Computed values

Crystal & Symmetry & Functional & Volume [Å³ per atom] & measured \\
\hline
Ba$_2$ZnAs$_2$ & Ibam, orthorhombic & HSE06 & 30.8 & volume = 30.14 Å³/atom (200 K, diffraction) \\
Mg$_2$AsI & R$\bar{3}$m, rhombohedral & r2SCAN+rVV10 & 24.7 & - \\
ordered Cd$_{0.5}$Zn$_{0.5}$TiO$_3$ & R3, rhombohedral & r²SCAN & 10.8 & - \\
LiInSi$_2$O$_6$ pyroxene & - & r2SCAN+rVV10 & 11.2 & volume = 11.19 Å³/atom (diffraction) \\
ReFeB & Pnma, orthorhombic & r²SCAN & 10.3 & - \\
Nb$_2$Be$_2$Al & Fdd2, orthorhombic & r²SCAN & 13.5 & - \\
NaCaAgO$_2$ & I4mm, tetragonal & LAK & 15.2 & - \\
Rb$_2$ZnS$_2$ & Ibam, orthorhombic & r2SCAN+rVV10 & 28.2 & - \\
BiBr2F & Cmc21 & optB86b-vdW & 27.9 & - \\
Y2Pb5Sn & P4/mmm & r²SCAN & 28.4 & - \\
BaGa3Sn & I4mm & r²SCAN & 24.9 & - \\
Sr3Zn3As4 & I-43d & r2SCAN+rVV10 & 22.6 & - \\
Cu$_7$Ga$_{11}$S$_{20}$ & P222, orthorhombic & HSE06+D3 & 19.1 & - \\
AgTaS3 & Cmcm & vdW-DF3-opt2 & 18.4 & volume = 18.39 Å³/atom (diffraction) \\
Au$_3$NbSe$_4$ & P$\bar{4}$3m, cubic & r²SCAN & 27.9 & - \\
PtSnS & R3, rhombohedral & r2SCAN+rVV10 & 19.3 & - \\
KIn(OH)$_4$ & I$\bar{4}$, tetragonal & r²SCAN & 14.8 & - \\
LiClO$_2$ & P4$_2$/ncm, tetragonal & r2SCAN+rVV10 & 13.7 & volume = 14.35 Å³/atom (293 K, diffraction) \\
TaFeAs & F-43m & r²SCAN & 15.1 & - \\
TlVO$_2$(TeO$_3$) & Cc, monoclinic & r²SCAN & 16.7 & - \\
KLi$_4$Bi$_2$I & P4/mmm, tetragonal & r2SCAN+rVV10 & 28.4 & - \\
KBeB$_3$O$_6$ & R3, rhombohedral & r²SCAN & 12.4 & - \\
CaGeAs & Cmcm, orthorhombic & r²SCAN & 25.6 & - \\
Cs3AuSn4 & Pmmn & r2SCAN+rVV10 & 42.1 & - \\
ordered GeTe$_{0.5}$Se$_{0.5}$ & R3m, rhombohedral & r2SCAN+rVV10 & 26.0 & - \\
Sc2RhBr2 & I4/mmm & r2SCAN+rVV10 & 21.2 & - \\
ZnNi(CN)$_4$ & Cccm, orthorhombic & r²SCAN & 17.4 & - \\
PdCuBe$_2$ & Fm$\bar{3}$m, cubic & r²SCAN & 10.4 & - \\
MnZn$_2$P$_2$ & P$\bar{3}$m1, trigonal & r2SCAN+rVV10 & 16.6 & - \\
RaThO$_3$ & P4/mbm, tetragonal & r²SCAN & 19.0 & - \\
ordered CaMg$_{0.5}$Cd$_{0.5}$ & Fm$\bar{3}$m, cubic & PBE & 29.6 & - \\
cubic CdSe & F$\bar{4}$3m, cubic & r2SCAN+D4 & 28.5 & CdSe (P63mc): volume = 28.05 Å³/atom (diffraction) \\